Computed values

With DFT-r2SCAN, we obtain for tetragonal FeNi<sub>3</sub>Be<sub>2</sub> (P4/mmm, no. 123) an incompressibility of 195 GPa.
Calculations on cubic Pb<sub>3</sub>SnSe<sub>4</sub> (Pm-3m, no. 221) with r2SCAN+rVV10 yield an incompressibility of 55 GPa.
With DFT-r2SCAN, we obtain for orthorhombic TlF<sub>3</sub> (Pnma, no. 62) an incompressibility of 74 GPa.
Calculations on orthorhombic AgMg<sub>2</sub>InS<sub>4</sub> (Pmn2<sub>1</sub>, no. 31) with r2SCAN+rVV10 yield an incompressibility of 61 GPa.
With DFT-r2SCAN, we obtain for tetragonal LaCr<sub>4</sub>Al<sub>8</sub> (I4/mmm, no. 139) an incompressibility of 93 GPa.
Calculations on monoclinic Cd<sub>3</sub>TeO<sub>6</sub> (P2<sub>1</sub>/c, no. 14) with r2SCAN+rVV10 yield an incompressibility of 152 GPa.
Calculations on orthorhombic Ni<sub>2</sub>PtB (Cmcm, no. 63) with DFT-r2SCAN yield an incompressibility of 245 GPa.
Calculations on tetragonal Ti<sub>4</sub>FeSb<sub>2</sub> (I4/mcm, no. 140) with DFT-r2SCAN yield an incompressibility of 93 GPa.
With DFT-r2SCAN, we obtain for triclinic K<sub>2</sub>(NO<sub>2</sub>)(NO<sub>3</sub>) (P1, no. 1) an incompressibility of 15 GPa.
With DFT-r2SCAN, we obtain for orthorhombic Mg<sub>2</sub>Pd<sub>5</sub>Tl (Pbam, no. 55) an incompressibility of 128 GPa.
Calculations on tetragonal YCuSb<sub>2</sub> (P4/nmm, no. 129) with r2SCAN+rVV10 yield an incompressibility of 79 GPa.
Calculations on rhombohedral RbNdS<sub>2</sub> (R-3m, no. 166) with DFT-r2SCAN yield an incompressibility of 43 GPa.
With r2SCAN+rVV10, we obtain for rhombohedral As<sub>8</sub>Te<sub>3</sub> (R-3m, no. 166) an incompressibility of 41 GPa.
With DFT-PBEsol, we obtain for gamma-brass (Cu<sub>5</sub>Zn<sub>8</sub>) an incompressibility of 128 GPa. Experimentally, Cu5Zn8 (I-43m) has a bulk modulus of 121 GPa (synchrotron powder XRD in a diamond anvil cell to 50 GPa).
Calculations on tetragonal Ag<sub>3</sub>BiTe<sub>4</sub> (I-42m, no. 121) with r2SCAN+rVV10 yield an incompressibility of 45 GPa.
Calculations on Ge4Te3Se (P-1) with r2SCAN+D4 yield an incompressibility of 23 GPa.